Compound	Symmetry	Case	Functional	Computed band-gap energy [eV]	measured
B2 TiRu	Pm-3m	-	SCAN	0.00	band gap 0 eV (B2, a metal, no gap)
hexagonal Ni<sub>2</sub>In	P6<sub>3</sub>/mmc, no. 194	at a pressure of 12 GPa	BLYP	0.00	-
rhombohedral SrTi<sub>2</sub>B<sub>2</sub>O<sub>7</sub>	R32, no. 155	at the lattice parameters of SrAl<sub>2</sub>B<sub>2</sub>O<sub>7</sub>	r2SCAN	0.36	-
Zn6B2C3O3	Pmm2	at 12 GPa	LAK	0.00	-
orthorhombic AlB<sub>3</sub>N<sub>2</sub>As<sub>2</sub>	Pmm2, no. 25	at the lattice parameters of AlB<sub>3</sub>N<sub>2</sub>P<sub>2</sub>	r2SCAN	0.44	-
Cd3In2GeO8	Cm	-3% uniaxial strain along [100]	PBE0@PBE	2.50	-
tetragonal BiVO<sub>3</sub>	P4mm, no. 99	-	PBE	0.00	-
tetragonal NiIn<sub>2</sub>O<sub>4</sub>	I4/mmm, no. 139	-	HSE06	0.00	-
Hg2OI	C2/c	+1.6% uniaxial strain along [100]	r2SCAN+rVV10	0.96	-
rhombohedral LiAgCl<sub>2</sub>	R-3m, no. 166	-	HSE06@PBE	4.15	-
tetragonal Sn<sub>5</sub>ZnO<sub>6</sub>	P4mm, no. 99	-	PBE0@PBE	1.58	-
monoclinic Ge<sub>2</sub>Si<sub>3</sub>	Cm, no. 8	at a pressure of 2 GPa	GFN1-xTB (tight binding)	0.34	-
triclinic HFeO<sub>2</sub>	P-1, no. 2	at a pressure of 4 GPa	LDA	0.43	-
tetragonal SnGeSi<sub>14</sub>	P-4m2, no. 115	-	PBEsol	0.19	-
calcite-type CdCO<sub>3</sub>	-	+4.5% (0001) biaxial strain, out-of-plane dimension fixed	RPBE	2.01	-
beta-quartz SiO<sub>2</sub>	-	-	HSE06@PBE	7.45	SiO2 (amorphous, fused silica): band gap 9.0 eV (298 K)
hexagonal Sb<sub>2</sub>Te	P-3m1, no. 164	-	PBE	0.00	-
orthorhombic Mo<sub>3</sub>VS<sub>8</sub>	Imm2, no. 44	under +3% shear between [100] and [001]	r2SCAN+D3(BJ)	0.00	-
Ge8SSe7	Pm	-	HSE06@PBE	1.27	-
trigonal Sc<sub>4</sub>Mn<sub>7</sub>Al	P-3m1, no. 164	-	PBEsol	0.00	-
t-ZrO<sub>2</sub>	-	ε_[110] = +2%, uniaxial	PBE0@PBE	6.61	unstrained ZrO2 (tetragonal, P42/nmc): band gap 5.8 eV
w-BN	P6<sub>3</sub>mc, no. 186	-	GW (G₀W₀@PBE)	6.87	BN (h-BN, P63/mmc): band gap 6.1 eV
monoclinic In<sub>5</sub>P<sub>2</sub>AsSb<sub>2</sub>	Cm, no. 8	-	HSEsol	0.33	-
trigonal ScGe<sub>2</sub>SbTe<sub>5</sub>	P3m1, no. 156	biaxial ε<sub>∥</sub> = +1%, (0001) plane	HSEsol	0.63	-
Li2TaNbO6	R3	-4.5% uniaxial strain along [11-20]	PBEsol	3.37	-
zinc-blende GaP	F-43m	+1.5% shear strain between [110] and [001]	HSE06@PBE	2.17	unstrained GaP (zinc-blende, F-43m): band gap 2.3 eV (indirect)
cubic TiO<sub>2</sub>	Fd-3m, no. 227	+2.25% (001) biaxial strain, out-of-plane dimension fixed	PBEsol	3.17	unstrained TiO2 (anatase, I41/amd): band gap 3.2 eV
rhombohedral YSc<sub>3</sub>Al<sub>3</sub>N<sub>7</sub>	R3m, no. 160	biaxial ε<sub>∥</sub> = +2.4%, (0001) plane	vdW-DF-cx	0.27	-
monoclinic V<sub>2</sub>PtNiSi<sub>4</sub>	Pm, no. 6	-	WC	0.00	-
tetragonal In<sub>4</sub>Sn<sub>3</sub>Pb	I-42m, no. 121	-	r2SCAN+SOC	0.00	-
monoclinic RbH<sub>2</sub>PO<sub>3</sub>Te	Cm, no. 8	at the lattice parameters of KH<sub>2</sub>PO<sub>3</sub>Te	r2SCAN	3.58	-
CsNbWO6	Imma	+4.5% biaxial strain in the (100) plane	r2SCANh	3.65	unstrained CsNbWO6 (alloy, Fd-3m): band gap 3.5 eV (diffuse reflectance)